hcp Gd by BLYP -> m_spin(Gd) 7.19 Bohr magnetons; vs measured: ordered moment = 6.44 μB (single crystal, for Gd, local 4f moment by spin density integration, below saturation at unstated measurement temperature, excludes conduction electron polarization, polarized neutron diffraction)
BiCu3S3 [P212121] by r²SCAN0 -> computed E_gap 2.6 eV; vs measured: optical gap = 1.4 eV (direct forbidden Tauc fit, optical absorption)
Re4Si7 [No. 8] by optB88-vdW -> cell parameter a 23.384 angstrom, cell length b 3.176 angstrom, c lattice constant 8.351 angstrom, ∠(a, c) 93.07 degrees
half-Heusler MnPtSn [F-43m] by DFT (LDA) -> m_spin(Mn) 3.34 Bohr magnetons; vs measured: ordered moment = 3.52 μB (cubic half-Heusler, for Mn, 2 K, powder neutron diffraction)
InP by vdW-DF-cx -> E_form -0.2 eV per atom; vs measured: formation enthalpy = -88.7 kJ/mol (298 K)
RbPb2Cl5 [No. 14], geometry optimized at the r²SCAN+rVV10 level by HISS -> computed smallest direct gap 5.13 eV; vs measured: band gap = 4.83 eV (monoclinic)
tetragonal ADA (NH6AsO4) by HSEsol (remark: of the electrons alone, at long wavelengths) -> index of refraction (n) 1.54, birefringence magnitude 0.0801; vs measured: refractive index = 1.522 (at 589.3 nm, along c)
CsSmGeSe4 [P212121] by hybrid DFT (HSE06) (remark: 4f levels left out) -> computed smallest direct gap 2.65 eV; vs measured: band gap = 2.2 eV
antifluorite Li2S by hybrid DFT (HSE06) -> V/N 15 A^3/atom; vs measured: volume = 15.62 Å³/atom (diffraction)
alpha-CdSO4 [Pmn21] by optB86b-vdW -> cell parameter a 6.582 angstrom, cell length b 4.716 angstrom, c lattice constant 4.752 angstrom; vs measured: a = 6.558, b = 4.698, c = 4.719 Å (diffraction, on the paper's own axes)
Re3B [No. 63] by HSE06+D3 (remark: from a calculation that gave no moduli) -> elastic stiffness coefficient c11 688 GPa, elastic stiffness coefficient c12 310 GPa, elastic stiffness coefficient c13 318 GPa, elastic stiffness coefficient c33 660 GPa, elastic stiffness coefficient c44 -30.9 GPa, elastic stiffness coefficient c66 281 GPa
zircon-type LuPO4 [I41/amd] by vdW-DF2 -> elastic stiffness coefficient c33 343 GPa, elastic stiffness coefficient c44 75.8 GPa, elastic stiffness coefficient c66 23.2 GPa; vs measured: C33 = 382 GPa (Brillouin scattering), C44 = 84.6 GPa (Brillouin scattering), C66 = 21.7 GPa (Brillouin scattering)